First-principles data

Within MACE-MPA-0 (machine-learned potential), hexagonal Co$_{6}$WNb [P$\bar{6}$m2] (+2.4% biaxial strain in (0001), no Poisson relaxation) is found to have an elastic strain energy of 23.52 meV per atom and an average in-plane stress (tensile positive) of 12.44 GPa. monoclinic PdPtSi$_{2}$ [P2$_{1}$/m] was studied in LDA, where its formation energy equals -0.69 eV/atom. Within PET-OMat-S (machine-learned potential), trigonal ordered Ga$_{0.5}$Al$_{0.5}$Bi [P3m1] is found to have a min. optical phonon freq. at Γ (imag. as negative) of 29.20 cm^-1. Within rev-vdW-DF2, monoclinic Ge$_{4}$S$_{2}$SeTe [Pm] (biaxially strained by +3% in the (001) plane) is found to have a directionally averaged hole effective mass (harmonic mean) of 0.562 m_0, an elastic strain energy of 9.670 meV per atom and an average in-plane stress (tensile positive) of 2.067 GPa. rhombohedral FeTiCl$_{6}$ [R3] was studied in PBE0, where its total magnetic moment per atom equals 0.50 μB per atom. trigonal ordered GaSe$_{0.875}$S$_{0.125}$ [P3m1] (-3.6% biaxial strain in (0001), no Poisson relaxation) was studied in HSE06@PBE, where its calculated lowest direct bandgap equals 2.357 eV. When CaF2 (Fm-3m) is measured, the formation enthalpy is -1228 kJ/mol (298 K). cotunnite-type CaF$_{2}$ was studied in GGA-PBE (remark: doubtful: it includes the strain energy of another functional's geometry), where its formation energy equals -3.87 eV/atom. hexagonal Mo$_{5}$Ge$_{3}$ [P6$_{3}$/mcm] was studied in r²SCAN, where its formation energy equals 0.01 eV/atom. As measured, PdTi2 (I4/mmm) has a volume of 16.00 Å³/atom (diffraction). Within GGA-PBE, MoSi2-type PdTi$_{2}$ [I4/mmm] is found to have a V/N of 16.2 Å^3/atom. tetragonal Cu$_{2}$Mn$_{2}$AsBi [P4mm] was studied in SevenNet-l3i5 (machine-learned potential), where its V/N equals 16.8 Å^3/atom. Within SevenNet-0 (machine-learned potential), rhombohedral ScGaO$_{3}$ [R$\bar{3}$] is found to have a formation energy of -2.69 eV/atom. Within GGA-PBEsol, Mg2HgSeTe2 [I-4m2] is found to have a directionally averaged hole effective mass (harmonic mean) of 0.227 m_0, a G$_{VRH}$ of 13.28 GPa, a polycrystalline Young's modulus (Hill) of 35.96 GPa, a stiffness matrix element C11 of 65.58 GPa and a stiffness matrix element C12 of 27.51 GPa. Na3Ba3BiP2 [P-6] was studied in HSE06@PBE, where its calculated VBM–CBM gap equals 1.11 eV. orthorhombic AlGaMgO$_{4}$ [Imma] (-0.8% [100] uniaxial strain) was studied in GGA-PBEsol, where its V/N equals 9.9 Å^3/atom. A two-dimensional (2D) nanosheet of PtWS$_{4}$ was studied in PBE+SOC, where its density of states N(E) averaged over approximately E$_{F}$ ± 0.2 eV equals 0.461 states/eV per atom. Within PBE0@PBE, MgAl4GeN6 [Cm] (on the lattice of MgAl4ZrN6) is found to have a calculated VBM–CBM gap of 4.60 eV. cubic CaCsCl$_{3}$ was studied in LDA (remark: without LO-TO splitting), where its highest optical phonon frequency at Γ equals 303 cm^-1. monoclinic Na$_{6}$SiWO$_{8}$ [P2] (biaxially strained by -1% in the (100) plane) was studied in PET-OMAD-S (machine-learned potential), where its elastic strain energy equals 1.007 meV per atom and its average in-plane stress (tensile positive) equals -1.395 GPa. Within PET-OMAD-S (machine-learned potential), trigonal ScBN$_{2}$ [P3m1] is found to have a min. optical phonon freq. at Γ (imag. as negative) of 105.8 cm^-1. Within SevenNet-0 (machine-learned potential), SrPbZr2O6 [I-42m] (+2% uniaxial strain along [100]) is found to have a V/N of 14.6 Å^3/atom. Within r2SCAN+rVV10, orthorhombic Ta$_{3}$W$_{2}$ [Fmmm] (in the W$_{2}$Mo$_{3}$ lattice) is found to have a calculated VBM–CBM gap of 0.00 eV. In experiments on ZnS (10-layer polytype, P63mc), the volume is 19.76 Å³/atom (diffraction). Within GGA-PBEsol, ZnS [P63mc] (started as P63mc (form 1)) is found to have a V/N of 19.2 Å^3/atom. tetragonal VW$_{4}$N$_{5}$ [I4/m] (under an applied pressure of 1.5 GPa) was studied in GGA-PBE (remark: doubtful), where its total magnetic moment per atom equals 0.22 μB per atom. monoclinic Mo$_{2}$SSe$_{2}$Te [Cm] was studied in PBE+D3(BJ), where its directionally averaged hole effective mass (harmonic mean) equals 1.068 m_0. Within GGA-PBEsol, orthorhombic CuCo$_{8}$NbTi$_{2}$ [Pmm2] is found to have a calculated VBM–CBM gap of 0.00 eV. Within PET-OMAD-S (machine-learned potential), trigonal Pd$_{5}$Ag$_{9}$ [P3m1] is found to have a min. optical phonon freq. at Γ (imag. as negative) of 18.31 cm^-1. Within vdW-DF-C09, BaFeCO2 [P4/mmm] is found to have a V/N of 12.4 Å^3/atom. Within GGA-PBEsol, orthorhombic NiCoB [Ima2] (biaxially strained by -1.6% in the (001) plane) is found to have a total magnetic moment per atom of 0.09 μB per atom. monoclinic In$_{2}$Sb$_{2}$SeTe$_{5}$ [Cm] was studied in PBE+D3(BJ) (remark: doubtful), where its density of states N(E) averaged over approximately E$_{F}$ ± 0.2 eV equals 0.195 states/eV per atom. La2ScAlO6 [P4/mmm] was studied in GGA-PBE, where its V/N equals 12.3 Å^3/atom. Within GGA-PBEsol, V6O7F5 [C2] is found to have a V/N of 10.5 Å^3/atom. GaAl3As4 [Amm2] (-3% uniaxial strain along [100]) was studied in CHGNet 0.3.0 (machine-learned potential), where its V/N equals 23.5 Å^3/atom.